Simulation summary

compound; symmetry; system; functional; remark; result; expt.
W2V2CN3; Pmm2; +1% equibiaxial strain in (001); PW91; -; "density of states N(E) averaged over approximately EF ± 0.2 eV 0.315 states/eV per atom; strain-induced change in total energy 4.739 meV atom⁻¹; average in-plane normal stress (+ tensile, − compressive) 7.656 GPa"; -
ordered Pd2Si0.5Ge0.5; P-6m2; same cell size and shape as Co4SiGe; DFT (PBEsol); -; density of states N(E) averaged over approximately EF ± 0.2 eV 0.314 states/eV per atom; -
corundum-type indium sulfide; -; -; GW (G0W0@PBEsol); -; theoretical band-gap energy 1.14 eV; In2S3 (I41/amd): band gap = 2.1 eV
Ba2SrIrO6; Fm-3m; -2% uniaxial strain along [001]; DFT (PBEsol); "not the ground state; doubtful"; magnetic moment per atom 0.00 μB per atom; -
Ba2TiPbO6; P4/mmm; at 4 GPa; DFT (PBEsol); -; "unit-cell parameter a 4.113 Å; c lattice constant 8.175 Å; mass density 7.514 g/cm3; mean nearest-neighbour distance 2.164 Å; shortest Pb–neighbor distance in the first coordination shell 2.056 Å; longest Pb bond length in the first coordination shell 2.186 Å"; -
Pb6O; P-31c; -2% equibiaxial strain in (0001); DFT (PBEsol); doubtful; strain-induced change in total energy 3.909 meV atom⁻¹; -
In2O2ClBr; Pmm2; -; LDA (VWN); doubtful; orientationally averaged effective hole mass (harmonic average) 0.899 mₑ; -
CuNaO; I4/mmm; biaxially strained by -4.5% in the (100) plane, cell otherwise fixed; DFT (PBE); -; CBM effective mass 0.60 mₑ; -
SnCSi2O8; C2; -2.25% equibiaxial strain in (001); DFT (PBE); -; CBM effective mass 0.66 mₑ; -
ordered W0.5Mo0.5Te2; P-6m2; -; rev-vdW-DF2; -; volume 25.4 Å3/atom; -
SnSi5C6; P3m1; -; DFT (PBE); -; theoretical band-gap energy 0.76 eV; -
ordered Sn0.5Ge2.5N4; F-43m; -; DFT (PBE); -; CBM effective mass 0.15 mₑ; -
CO2; P3221; -; r2SCAN meta-GGA; without LO-TO splitting; top zone-centre optical mode 1193 cm^-1; CO2 (alpha-CO2 (cubic), Pa-3): highest zone-centre phonon = 2344 cm⁻¹ (film, 65 K, infrared transmission spectroscopy)
PtCo2Fe; Pmmm; -; r2SCAN meta-GGA; doubtful: it includes the strain energy of another functional's geometry; E_form -0.07 eV/atom; -
Zn5S3SeTe; C222; -; revPBE+D3(BJ); -; orientationally averaged effective hole mass (harmonic average) 0.402 mₑ; -
HfZrPbBaO6; Pmm2; same cell size and shape as BaPbZrTiO6; DFT (PBEsol); -; "mean nearest-neighbour distance 2.139 Å; mean bond length between the Hf site and its 5 nearest neighbours 2.013 Å"; -
Hf2Dy2O7 pyrochlore; -; +1% uniaxial strain parallel to [110]; DFT (PBEsol); -; "mass density 9.339 g/cm3; mean nearest-neighbour distance 2.108 Å; shortest O–neighbor distance in the first coordination shell 2.048 Å; longest O bond length in the first coordination shell 2.261 Å; mean lateral strain ε_lat -0.329 %"; -
InScO3; P63/mmc; -; PBE0; -; theoretical band-gap energy 4.42 eV; -
GaAlAsSb; R3m; -; PET-OMat-S (machine-learned potential); -; elastic tensor component C44 28.01 GPa; -
NiCdO4; Imma; at 3 GPa; DFT (PBEsol); -; "longest Ni bond length in the first coordination shell 1.881 Å; relative change in volume ΔV/V0 -8.621 %"; -
Pd2CoMn; Pmmm; +1% [001] uniaxial strain, lateral dimensions fixed; AM05; -; theoretical band-gap energy 0.00 eV; -
ordered InP0.5As0.5; Pm; -; DFT (PBEsol); -; volume 26.6 Å3/atom; -
Bi2K3; C2/c; -; DFT (PBE); -; density of states N(E) averaged over approximately EF ± 0.2 eV 0.788 states/eV per atom; -
SnGeSi4; Imm2; -; PET-MAD-S 1.6 (machine-learned potential); -; B0 74 GPa; -
ordered Si0.5Ge0.5; Pmma; -1.6% uniaxial strain parallel to [001]; HSE06 hybrid DFT; -; theoretical band-gap energy 0.90 eV; Si0.5Ge0.5 (alloy, amorphous): optical gap = 1.45 eV (film, hydrogenated a-Si,Ge:H, about 50 at.% Ge, glow discharge, Tauc plot)
TlCsCl2; P-3m1; -; PBE0@PBE; -; theoretical band-gap energy 5.26 eV; -
indium monotelluride; P-6m2; -; PBE+D3(BJ); without LO-TO splitting; top zone-centre optical mode 202 cm^-1; -
MoVSe4; P-6m2; -; rev-vdW-DF2; -; E_form -0.70 eV/atom; -
zinc metasilicate; Imm2; -2.4% equibiaxial strain in (100); DFT (PBEsol); -; theoretical band-gap energy 3.02 eV; -
SnZrS4; P2/m; at 0.5 GPa; HSE06 hybrid DFT; -; theoretical band-gap energy 0.41 eV; -
zirconium nitride chloride; -; 2D slab, uniaxial strain of +1.5% in the sheet plane, transverse to the shortest primitive vector, no Poisson relaxation; PBE0@PBE; -; theoretical band-gap energy 3.83 eV; -
Mo2WTa2; Fmmm; +1.5% equibiaxial strain in (001); PET-OMat-S (machine-learned potential); -; "strain-induced change in total energy 7.392 meV atom⁻¹; average in-plane normal stress (+ tensile, − compressive) 4.621 GPa"; -